compound, symmetry, system, functional, remark, result, observed
LaNi2Ge2, I4/mmm, -, r2SCAN+SOC, -, computed bandgap 0.0 eV, "band gap = 0 eV (a metal, no gap)"
MgCd4O5, "I4/m, tetragonal", +2% biaxial strain in the (100) plane, SevenNet-0 (machine-learned potential), -, V/N 13 A^3/atom, -
Mg2ZnO3, "Immm, orthorhombic", -, M06-HF, -, computed direct band gap 10.73 eV, -
Rb2HgF5, "P4/mmm, tetragonal", -, HSE06, -, mean density of states in a window of roughly ±0.2 eV centred on EF 0.512 states/eV per atom, -
V2Ru3Ir3, "P-6m2, hexagonal", -, r²SCAN, -, V/N 14 A^3/atom, -
HfTiPtSe6, "P3m1, trigonal", -, PET-OMat-S (machine-learned potential), doubtful: it includes the strain energy of another functional's geometry, heat of formation -0.9 eV per atom, -
Cd3Zn3S2Te4, Cm, -, HSE06, -, computed direct band gap 1.020 eV, -
SrPbCd2O2S2, "P3m1, trigonal", -, rVV10, doubtful, hole effective mass (harmonic mean over directions) 3.485 m_0, -
Ba2IrBiO6, "P-1, triclinic", -, HSE06, -, V/N 15 A^3/atom, -
Au5Sn, "C2/m, monoclinic", -, PET-OMAD-S (machine-learned potential), -, heat of formation 0.0 eV per atom, "Au5Sn (ζ′, hcp, R32): formation enthalpy = -0.0601 eV/atom"
ZrCo2P2, "I4/mmm, tetragonal", -, MACE-MPA-0 (machine-learned potential), -, heat of formation -0.9 eV per atom, -
CdZn2S3, "Cmc2_1, orthorhombic", -, r²SCAN, without LO-TO splitting, highest-frequency Γ mode without LO–TO splitting 332 cm^-1, -
CoPtCu10, "C2/m, monoclinic", at 6 GPa, HSE06, -, V/N 12 A^3/atom, -
CaVNiAs2, "I-4m2, tetragonal", -, r²SCAN, -, bulk modulus B 71 GPa, -
La2SeF2Cl2, R-3m, "+2.4% uniaxial strain along [1-100], other dimensions held", r2SCAN+D3(BJ), -, softest optical mode frequency at q = 0 (negative if unstable) 52.61 cm^-1, -
ZnTl2Cl2, "I4/mmm, tetragonal", on the lattice of HgTl2Cl2, PBEsol, without LO-TO splitting, highest-frequency Γ mode without LO–TO splitting 146 cm^-1, -
Pt2Fe5Pd, "I4/mmm, tetragonal", -, PET-OMat-S (machine-learned potential), -, arithmetic mean of the Voigt and Reuss shear moduli 67.09 GPa; Young's modulus (Voigt–Reuss–Hill average) 175.6 GPa; ω_max(Γ) of the simulation cell 261.4 cm^-1; ΔH_mix relative to PtPd3 (Pm-3m) and PtFe3 (Pm-3m) -34.94 meV/atom; Poisson's ratio from the Hill-averaged bulk and shear moduli 0.308; polycrystalline longitudinal elastic wave velocity vl 4.500 km s⁻¹, -
La2Zn2AsSbO2, "P4mm, tetragonal", -, PBEsol, -, V/N 19 A^3/atom, -
CuAgGa2Se4, "I-4, tetragonal", -, PBEsol, -, aggregate shear-wave velocity VS 2.057 km s⁻¹; elastic-constant Debye temperature TD 242.0 K, -
YZrAs, "P4/nmm, tetragonal", -, optB86b-vdW, -, computed bandgap 0.0 eV, -
SnGe3Si2N8, R-3m, -, PBEsol, -, stiffness matrix element C13 99.13 GPa; stiffness matrix element C33 529.2 GPa; stiffness matrix element C44 162.3 GPa; Poisson's ratio from the Hill-averaged bulk and shear moduli 0.209; Vickers hardness predicted by an empirical model 26.66 GPa; polycrystalline longitudinal elastic wave velocity vl 8.917 km s⁻¹, -
Al4CO4, "Cmc2_1, orthorhombic", +1% uniaxial strain along [010], PET-MAD-S 1.6 (machine-learned potential), -, energy relative to the unstrained structure 0.478 meV/atom; longitudinal stress in uniaxial tension (+) or compression (−) 1.256 GPa, -
Na2CdCl2Br2, "I4/mmm, tetragonal", -, r²SCAN, without LO-TO splitting, highest-frequency Γ mode without LO–TO splitting 271 cm^-1, -
LaZn4, "I4/mmm, tetragonal", on the lattice of LaAu4, PBEsol, -, "mean density of states in a window of roughly ±0.2 eV centred on EF 0.343 states/eV per atom; direction-averaged ωp 4.642 eV; ħω_p,ab 4.573 eV; ωp ∥ c 4.777 eV; ρ0λ averaged over transport directions 17.36 10⁻¹⁶ Ω m²; ab-plane ρ × λ 18.04 10⁻¹⁶ Ω m²", -